DFT results

r²SCAN+rVV10 gives Sc4CS2 [Cmmm] a heat of formation of -1.51 eV/atom.

r2SCAN meta-GGA predicts that copper germanium selenide (Cu2GeSe3) [Cc] has a V/N of 21.6 A^3/atom. In the lab, it shows a volume of 21.48 Å³/atom (293 K, diffraction).

r2SCAN meta-GGA gives a (20-21) slab of V3C [P6322] a surface energy per unit area of 2.92 J/m².

HSE06 hybrid DFT predicts that Bi2TiO5 [Cmc21] has a calculated direct band gap of 3.89 eV and a calculated SOC-corrected band gap of 3.63 eV.

r2SCAN meta-GGA predicts that a (011) slab of cadmium diphosphate (Cd2P2O7) [P-1] has an electron affinity χ from a semilocal functional of 4.16 eV and an ionization potential (semilocal DFT) of 7.73 eV.

r2SCAN meta-GGA gives RbBiGeS4 [P21/c] a heat of formation of -0.76 eV/atom.

r²SCAN+rVV10 gives a (010) slab of La7Ru3 [Pnma] a work function φ of 2.66 eV.

r²SCAN+rVV10 predicts that chalcopyrite LiInTe2 [I-42d] has an elongation of the Wulff polyhedron of 1.12, an ECS flatness of 1, a relative area of the most exposed facet family in the Wulff construction of 45 %, a weighted surface energy γ̄ (Wulff shape) of 0.45 J/m², a formation energy of a 5 nm nanoparticle of -0.629 eV/atom and a Wulff crystal sphericity of 0.93.

r²SCAN+rVV10 gives a neutral silver-site vacancy in AgZnInSe3 [Cm] (in the silver-rich limit) an energy of formation of 0.45 eV.

r²SCAN+rVV10 gives the (21-32) surface of Ti3NiZn2 [P-3m1] a work function φ of 3.84 eV.

r2SCAN meta-GGA gives iridium disulphide (IrS2) [Pnma] a net spin moment of 0.00 μB/atom.

r2SCAN meta-GGA gives Na3Mg2SbS6 [C2/m] a density ρ of 2.99 g/cm3, an energy relative to competing phases of -14 meV/atom and a cohesive energy E_c of 3.44 eV/atom.

r2SCAN meta-GGA predicts that phosphorus in an interstitial position in Fe5B2 [Cmmm] has a binding energy of a single interstitial P atom of -2.83 eV, a lattice volume expansion due to a single phosphorus interstitial of 17.9 Å³ and a change in total magnetic moment of the cell on adding one P atom of -0.21 μB.

r2SCAN meta-GGA gives BaUO3 [Pnma] an elongation of the Wulff polyhedron of 1.02, an ECS flatness of 1.02, a weighted surface energy γ̄ (Wulff shape) of 0.717 J/m² and a formation energy of a 5 nm nanoparticle of -3.314 eV/atom.

r²SCAN+rVV10 gives ordered Hg0.25Cd0.75S [P-43m] (face: (1 0 0)) a (100) surface energy (lowest-energy termination) of 0.36 J/m².

r2SCAN meta-GGA predicts that bismuth oxyselenide (Bi2O2Se) [I4/mmm] has a heat of formation of -1.05 eV/atom. Experimentally, it has a formation enthalpy of -438 kJ/mol (give or take 0.035, at 298 K, from decomposition pressures).